First-principles data

| Crystal | Symmetry | System | Method | Remark | Result | experiment |
|---|---|---|---|---|---|---|
| Ga₅N₂P₂As | Imm2 | +1% uniaxial strain along [010] | MACE-MPA-0 (machine-learned potential) | - | energy relative to the unstrained cell 0.571 meV/atom; uniaxial stress, positive in tension 1.061 GPa | - |
| sinoite (Si₂N₂O) | - | +3.6% shear strain between [100] and [001] | r2SCAN meta-GGA | - | computed smallest direct gap 5.610 eV | - |
| Cd₂SnO₄ | C2/m | - | DFT (PBEsol) | - | formation energy -1.3 eV per atom | - |
| Co₂AlSn | P4/mmm | P4/mmm order with 67% unlike pairs | SCAN+rVV10 | - | net magnetic moment 0.4 μB per atom | - |
| Cr₅NiTe₈ | P2/m | -1% biaxial strain in the (001) plane | HSE06 hybrid DFT | doubtful | computed band gap 0.0 eV | - |
| TiHf₂S₂Se₄ | P3m1 | at 0.5 GPa | rVV10 | - | bulk modulus 41 GPa | - |
| ScSb₃Se₄TeS | Pm | at 1.5 GPa | r²SCAN0 | - | computed band gap 1.2 eV | - |
| C10H24Cu2N4O8 | P-1 | at 1 GPa | r²SCAN+D4 | not the ground state; doubtful | mean electron effective mass 4.97 electron masses | - |
| C₁₂H₄I₄Se₂S₄ | P-1 | - | r²SCAN+D3(BJ) | - | volume 18 Å³ per atom | - |
| Li₄HfS₄ | I-42m | - | r2SCAN meta-GGA | - | hole mass (harmonic mean over directions) 1.637 m_e; shear modulus (Hill average) 14.75 GPa; Young's modulus (Hill average) 37.30 GPa; elastic constant C11 59.75 GPa; elastic constant C12 12.62 GPa | - |
| Ga₂Al₂NP₃ | Cm | - | DFT (PBEsol) | - | volume 17 Å³ per atom | - |
| NaLiBeGeSe4 | I-4 | +0.5% uniaxial strain along [001] | r2SCAN meta-GGA | - | hole mass (harmonic mean over directions) 0.644 m_e | - |
| Ti₂ZrCo₃ | P4/mmm | - | r2SCAN meta-GGA | without LO-TO splitting | highest zone-center phonon frequency 301 cm⁻¹ | - |
| Mg₂PbCl₆ | P-31m | -1.5% biaxial strain in the (0001) plane | DFT-LDA | - | mean electron effective mass 0.82 electron masses | - |
| LaRuOsSi₂ | I-4m2 | - | HSE06 hybrid DFT | without LO-TO splitting | highest zone-center phonon frequency 411 cm⁻¹ | - |
| CaPb2Te3 | Immm | - | DFT-LDA | - | lowest optical phonon at the zone centre (negative if imaginary) 40.40 cm⁻¹ | - |
| LaPt₃Ge | P4mm | - | PET-OMat-S (machine-learned potential) | - | lowest optical phonon at the zone centre (negative if imaginary) 65.06 cm⁻¹ | - |
| CaInNO | Pca2₁ | - | HSE06 hybrid DFT | - | volume 17 Å³ per atom | - |
| Nb₂V₂S₅Se₃ | P3m1 | at 3 GPa | TASK | - | density of states within about 0.4 eV of the Fermi level 0.493 states/eV per atom; spin polarisation near the Fermi level 49.59 %; largest spin moment on one atom 1.464 μB | - |
| SrPtBr₆ | R-3 | on the lattice of SrNiBr6 | HSE06 hybrid DFT | - | mean distance to the nearest neighbour 2.542 Å; mean distance from the Pt site to its 6 nearest neighbours 2.463 Å | - |
| Rb₂MnF₆ | P6₃mc | no spin | LDA+U | doubtful: it includes the strain energy of another functional's geometry | energy relative to the ferromagnetic start 3403 meV per Mn atom | - |
| hexagonal WN | P-6m2 | - | SG4 | - | volume 10 Å³ per atom | volume 10.23 Å³/atom (diffraction) |
| ZnAg2SiTe3S | P1 | - | r2SCAN meta-GGA | - | volume 27 Å³ per atom | - |
| Sc₆MoO₁₂ | R-3 | - | DFT-LDA | doubtful: it includes the strain energy of another functional's geometry | formation energy -3.6 eV per atom | - |